First-principles data

With r2SCAN, we obtain for K5CuS3 (#189) a volumetric mass density of 2.067 g/cc, a ⟨dNN⟩ of 2.775 Å, an a of 8.350 Å, a cell parameter along the c axis of 4.726 Å and a mean Cu-site bond distance (CN = 3) of 2.294 Å.
Calculations on ZrSiC2 (#186) with PBE yield an average electron effective mass of 0.48 m0.
Calculations on Cr6CoCu (P-6m2) with MACE-MPA-0 (machine-learned potential) yield an atomic volume of 11.7 Å³ per atom.
Calculations on TiOCl (#59) (-3% equibiaxial strain in (001)) with LDA yield an atomic volume of 14.7 Å³ per atom. As measured, unstrained TiOCl (Pmmn) has a volume of 17.14 Å³/atom (diffraction).
With PET-MAD-S 1.6 (machine-learned potential), we obtain for GaAlSb2 (#156) a heat of formation of -0.24 eV per atom.
With LAK, we obtain for Sr2VSnS6 (P-3m1) a computed energy band gap of 0.22 eV.
Calculations on Ba2TiTaO6 (#123) with PET-OMat-S (machine-learned potential) yield an elastic stiffness constant C44 of 94.43 GPa, a Hill-averaged Poisson ratio of 0.246, an isotropic aggregate VP of 6.282 km s⁻¹, a polycrystalline transverse sound velocity of 3.646 km s⁻¹ and a Debye temperature from elastic constants of 503.3 K.
With PBE, we obtain for YHF2 (#123) a K0 of 56 GPa.
Calculations on a sheet of ZrTe2I2 (on the lattice of ThTe2I2) with HSE06 yield a VBM depth below vacuum of 5.81 eV.
With r2SCAN+rVV10, we obtain for Cs2K2NCl (Pm) (on the lattice of Cs2Rb2NCl) a density of states within about 0.4 eV of the Fermi energy of 0.264 states/eV per atom.
With r2SCAN, we obtain for α-Ge3N4 (+2% equibiaxial strain in (10-10)) a computed energy band gap of 2.48 eV.
Calculations on LaCu2 (#191) (-1% equibiaxial strain in (11-20)) with PBE+D3 yield a computed energy band gap of 0.00 eV.
With r2SCAN, we obtain for Al2AsN (P4/mmm) (-3% uniaxial strain along [100]) an atomic volume of 13.3 Å³ per atom.
Calculations on Ti3Pt3GeSi2 (#189) with r2SCAN+rVV10 yield a heat of formation of -0.97 eV per atom.
Calculations on NbN (#225) with PBEsol yield a density of states within about 0.2 eV of the Fermi energy of 0.477 states/eV per atom and an average vF of 8.462 10⁵ m/s.
With LAK, we obtain for SnGeSi2O8 (#35) (-3% (001) biaxial strain, out-of-plane dimension fixed) an average electron effective mass of 0.37 m0.
With mBJ, we obtain for K3Sb2Cl9 (#150) a hole eff. mass (directional harmonic avg.) of 0.903 m0.
With PBEsol0, we obtain for In3Ga3PAs5 (#25) (uniaxial ε_[001] = +1.5%, ε⊥ = 0) a computed energy band gap of 1.39 eV.
Calculations on Zr2PtCu (P4/mmm) with RPBE yield an atomic volume of 18.5 Å³ per atom.
With PBEsol, we obtain for layered LiCoO2 (#166) (-1% equibiaxial strain in (11-20)) (remark: doubtful) a hole eff. mass (directional harmonic avg.) of 3.876 m0.
Calculations on Hf4AlGa (#124) with PET-MAD-S 1.6 (machine-learned potential) yield an atomic volume of 19.9 Å³ per atom.
Calculations on SnGe7 (#156) (-1.5% equibiaxial strain in (0001)) with PBEsol yield a strain perpendicular to the (0001) plane of 0.668 %.
Calculations on MnFe3 (Cmmm) with PBEsol (remark: doubtful) yield a density of states within about 0.2 eV of the Fermi energy of 1.699 states/eV per atom and an average vF of 2.877 10⁵ m/s.
Calculations on Ta2NbVO10 (#6) (-1% equibiaxial strain in (100)) with r2SCAN yield a longest V–X distance (X = first-shell neighbor) of 2.017 Å and a strain perpendicular to the (100) plane of 0.722 %.
With PBEsol+SOC, we obtain for HfZr3O8 (P-4m2) (-0.8% biaxial strain in the (001) plane) (remark: doubtful) a hole eff. mass (directional harmonic avg.) of 1.211 m0.
With PBE, we obtain for Pd5Pb3 (#55) an atomic volume of 19.6 Å³ per atom.
With LAK, we obtain for GeSi3 (#156) an atomic volume of 21.2 Å³ per atom.
Calculations on a sheet of CdI2 (+2% biaxial strain in its plane) with PBEsol yield a ⟨dNN⟩ of 2.995 Å, a vertical height h between the lowest and highest atoms of 3.335 Å, a d_min(Cd–first shell) of 2.995 Å and a longest Cd–X distance (X = first-shell neighbor) of 2.995 Å.
With LDA, we obtain for Ru2N (#166) (at the lattice parameters of Mo2N) a density of states within about 0.2 eV of the Fermi energy of 1.401 states/eV per atom and an average vF of 3.110 10⁵ m/s.
With TASK, we obtain for Sr2H3NO6 (P-62m) a computed direct band gap of 4.313 eV.
Calculations on InGaAl2O6 (#146) with PW91 (remark: doubtful: it includes the strain energy of another functional's geometry) yield a heat of formation of -2.34 eV per atom.
With r2SCAN, we obtain for HfVN2 (#187) a density of states within about 0.2 eV of the Fermi energy of 0.432 states/eV per atom and an average vF of 3.357 10⁵ m/s.